With GGA-PBEsol, we obtain for B$_2$PAs (#156) (-2.4% biaxial strain in the (0001) plane) a calculated direct band gap of 2.322 eV. Calculations on Mn$_2$CoMg (#216) with r²SCAN (remark: not the ground state) yield a mean atomic volume of 14.3 Å³/atom. Calculations on HfRhP (#62) (+3% biaxial strain in the (001) plane) with r²SCAN yield a distance from Rh to its farthest first-shell neighbor of 3.076 Å and a (001) out-of-plane strain of -2.086 %. With r²SCAN, we obtain for Sn$_4$Se$_3$S (#5) a calculated electronic band gap of 0.00 eV. As measured, Sn4Se3S (alloy, Pnma) has a band gap of 0.94 eV (300 K). With GGA-PBEsol, we obtain for Lu$_6$Zn$_4$CdSi (#65) a formation energy from the elements of -0.38 eV atom⁻¹. With TPSS, we obtain for ZrGe$_2$O$_6$ (#162) (remark: doubtful) an average electron effective mass of 0.83 m_0. Calculations on VSe (#63) with GGA-PBEsol yield a unit cell dimension a of 3.781 Å, a cell parameter along the b axis of 5.960 Å, a cell length c of 5.939 Å, a ρ of 6.449 g/cm^3 and an average nearest-neighbor distance of 2.552 Å. With optB88-vdW, we obtain for MgRuGa (#63) a density of states within about 0.2 eV of the Fermi energy of 0.440 states/eV per atom. Calculations on rhodochrosite (MnCO3) (R-3c) (-1% uniaxial strain along [0001]) with GGA-PBEsol yield an average electron effective mass of 1.39 m_0. With GGA-PBEsol, we obtain for Li$_3$La$_3$Pd$_2$PtSi$_3$ (#44) a formation energy from the elements of -0.64 eV atom⁻¹. Calculations on Pt$_2$Si (#139) (+2% uniaxial strain along [110], other dimensions held) with rMS-RPBEl yield a density of states within about 0.2 eV of the Fermi energy of 0.270 states/eV per atom, an avg. Fermi velocity v$_F$ of 9.702 10⁵ m/s, a strain energy of 8.223 meV per atom and a uniaxial stress (tension positive) of 8.196 GPa. Calculations on CdAlH$_5$ (#71) with GGA-PBEsol yield a formation energy from the elements of 0.14 eV atom⁻¹. With HSEsol, we obtain for TiFe6Ge4Si2 (P6/mmm) (+3% uniaxial strain along [1-100]) (remark: doubtful: the run may have ended in a false, metastable or unconverged electronic or spin state) a density of states within about 0.4 eV of the Fermi energy of 0.321 states/eV per atom and a maximum atom-resolved spin moment of 2.664 Bohr magnetons. With HSE, we obtain for GaBP$_2$ (#160) (on the lattice of GaBAs2) a calculated direct band gap of 1.576 eV. Calculations on Sn3GeSi8 (Cm) (-0.75% uniaxial strain along [001]) with LDA yield a mean atomic volume of 24.2 Å³/atom. With HSE, we obtain for Cu7Cd (Fm-3m) a calculated electronic band gap of 0.00 eV.